With r2SCAN+U, we obtain for MoWO6 (space group Pc) a compression modulus of 38 GPa.

With r2SCAN, we obtain for MoHfC2 (space group R-3m) an atomic volume of 11.3 Å³ per atom.

With r2SCAN+U, we obtain for CuZnO2 (space group P-4m2) (remark: the magnetic order is undecided) a magnetic moment of 0.25 μB/atom.

Calculations on CaPt3Si (space group P4mm) with r2SCAN yield a resistivity ρ at 300 K of 8.0 uOhm cm.

Calculations on antimonous chloride (space group R-3c) with Meep, on r2SCAN with the gap of HSE06 yield a WGP extinction ratio at 248 nm of 26.5 dB and a wire-grid polarizer transmittance at 248 nm of 48 %.

Calculations on WFe3O6 (space group P1) with r2SCAN+U yield a D_calc of 6.70 g cm⁻³ and a decomposition energy (negative if stable) of 36 meV per atom.

With r2SCAN, we obtain for Mg10N (space group P-3m1) an atomic volume of 20.6 Å³ per atom.

Calculations on η-Sn4Au (space group Ccce) with PBEsol yield an atomic volume of 24.9 Å³ per atom. Measurements on Sn4Au (Aea2) find a volume of 24.84 Å³/atom (diffraction).